| crystal | symmetry | case | functional | remark | result | experiment |
|---|---|---|---|---|---|---|
| MoMnAs | P-43m | +1.5% uniaxial strain along [110], other dimensions held | HSE06 | - | electronic DOS in a window of about ±0.4 eV centered on the Fermi energy 0.198 states/eV per atom; ΔE vs. the undeformed cell 3.212 meV per atom; applied uniaxial stress (σ > 0 for tension) 4.494 GPa | - |
| cubic PtCuGaZn | F$\bar{4}$3m, #216 | - | HSE06 | - | bulk modulus B 152 GPa | - |
| hexagonal strontium nickelate | P6$_3$/mmc, #194 | +1.6% biaxial strain parallel to (11$\bar{2}$0) | r2SCAN+SOC | doubtful | electron effective mass m* 1.42 m_e | - |
| trigonal TaW$_3$S$_7$Te | P3m1, #156 | +1.5% [11$\bar{2}$0] uniaxial strain | r2SCAN+D3(BJ) | - | mean transverse normal strain -0.286 % | - |
| Li2PbGeSe4 | I-42m | - | HSE06 | - | electron effective mass m* 0.33 m_e | - |
| orthorhombic Hf$_4$Zr$_2$FeAs$_2$ | Amm2, #38 | -1% [010] uniaxial strain | LDA | - | electronic DOS in a window of about ±0.2 eV centered on the Fermi energy 0.917 states/eV per atom | - |
| Hg6S4SeTe | Cm | - | Stillinger-Weber (force field) | - | volume per atom 27 Å³ per atom | - |
| triclinic In$_3$Ga$_3$N$_3$PAs$_2$ | P1, #1 | - | r2SCAN | - | volume per atom 19 Å³ per atom | - |
| LaOs2Cd2C | P4/mmm | - | OFR2 | - | volume per atom 18 Å³ per atom | - |
| HgB2C8N8 | P-3m1 | at 0.5 GPa | rev-vdW-DF2 | - | volume per atom 16 Å³ per atom | - |
| scheelite-type strontium molybdate(VI) | I4$_1$/a, #88 | under an applied pressure of 16 GPa | MACE-MPA-0 (machine-learned potential) | - | volume per atom 13 Å³ per atom | SrMoO4 (I41/a) at ambient pressure: volume 14.55 Å³/atom (diffraction) |
| cubic Ni$_2$CuSn | Fm$\bar{3}$m, #225 | +1.5% [001] uniaxial strain | LAK | - | volume per atom 14 Å³ per atom | unstrained Ni2CuSn (Fm-3m): volume 13.05 Å³/atom (diffraction) |
| monoclinic Mo$_2$Re$_2$S$_7$Te | Pm, #6 | - | rVV10 | - | electronic DOS in a window of about ±0.4 eV centered on the Fermi energy 0.538 states/eV per atom; Hill shear modulus 28.91 GPa; VRH-averaged elastic modulus E 72.48 GPa; Voigt-Reuss-Hill Poisson ratio ν$_{VRH}$ 0.254 | - |
| rhombohedral LaCuSe$_3$ | R$\bar{3}$c, #167 | - | LDA | - | heat of formation -1.0 eV atom⁻¹ | - |
| monoclinic Y$_6$As$_2$Sb$_3$Bi | C2/m, #12 | - | r2SCAN | - | heat of formation -1.5 eV atom⁻¹ | - |
| cubic AgPd$_4$Sn | F$\bar{4}$3m, #216 | fixed AgCu$_4$Sn cell | r2SCAN | - | bulk modulus B 344 GPa | - |
| orthorhombic Ti$_3$Co$_2$Si$_3$ | Cmcm, #63 | - | PET-OMat-S (machine-learned potential) | without LO-TO splitting | ω$_{max}$(Γ) 473 1/cm | - |
| Ba2ZrPdO6 | Fm-3m | - | PBEsol | doubtful | ε(0) 24 | - |
| rhombohedral Sn$_3$Cu$_2$AgS$_8$ | R$\bar{3}$m, #166 | fixed Ti$_3$Cu$_2$AgS$_8$ cell | r2SCAN+SOC | - | electronic DOS in a window of about ±0.4 eV centered on the Fermi energy 0.278 states/eV per atom | - |
| ZrTa2Fe3 | P4/mmm | - | PBEsol | - | C13 154.3 GPa; C33 288.1 GPa; C44 54.52 GPa; max. atomic spin moment m$_s$ 0.881 μB; MAE per atom (> 0 for easy axis) -0.046 meV per atom; magnetocrystalline anisotropy energy density (positive for an easy axis) -0.508 MJ/m³ | - |
| rhombohedral CB$_4$Cl$_6$O | R3m, #160 | under an applied pressure of 2 GPa | HSE06+BSE | - | binding energy of the lowest Q = 0 exciton 1.974 eV; index of refraction n at a wavelength of 589 nm accounting for electron-hole attraction 1.942 | - |
| monoclinic Hf$_3$S$_5$Se | Cm, #8 | +1.5% [010]/[100] shear strain | HSE06+D3 | - | calculated bandgap 1.7 eV | unstrained Hf3S5Se (alloy, P-3m1): band gap 1.73 eV (300 K, optical absorption edge) |
| orthorhombic Mn$_3$Ir$_2$PdNi$_6$ | Pmm2, #25 | - | HSE06 | doubtful | volume per atom 13 Å³ per atom | - |
| tetragonal CaPt$_2$GaSn | P4/nmm, #129 | - | SCAN | - | volume per atom 20 Å³ per atom | - |